DFT results

We ran DFT (PBEsol) on MgAuGa [P-62m, No. 189] (wavelength: 633, thickness: 10) and found that its mean absorption cross section per unit volume of a small sphere in water at wavelengths from 700 to 1350 nm is 3.4 μm² per μm³ and its mean imaginary relative permittivity ε″ due to interband transitions in the 800–2500 nm range is 57.0.
We ran PBE, for the best-conducting or the mean polarisation on Sc3CuC4 [Immm, No. 71] (wavelength: 633, thickness: 10) and found that its E_pl of the lowest plasmon mode (best-conducting or average polarization) is 15.38 eV.
We ran DFT (r2SCAN) on Cs2Au [Fm-3m, No. 225] and found that its formation energy is -0.24 eV/atom.
We ran r2SCAN+rVV10 on CoNbTe2 [Cmce, No. 64] and found that its largest principal plasma frequency is 2.09 eV and its largest minus smallest principal plasma frequency is 1.37 eV.
Experiment gives ScS (Fm-3m) a band gap of 0 eV (a metal, no gap). When rock-salt scandium monosulfide [Fm-3m, No. 225] (compare: structure) is calculated with DFT (PBEsol), the DFT energy gap at the PBEsol level is 0.00 eV.
We ran r2SCAN+rVV10 on YAc3Nb4O16 [P-4, No. 81] and found that its theoretical bandgap is 4.57 eV.
When BiI2Cl [Imm2, No. 44] is calculated with DFT (r2SCAN) (remark: or more), the m*_e along the heaviest axis is 50 m_e.
When Li2ScH4 [R-3m, No. 166] is calculated with DFT (r2SCAN), the formation energy is -0.51 eV/atom.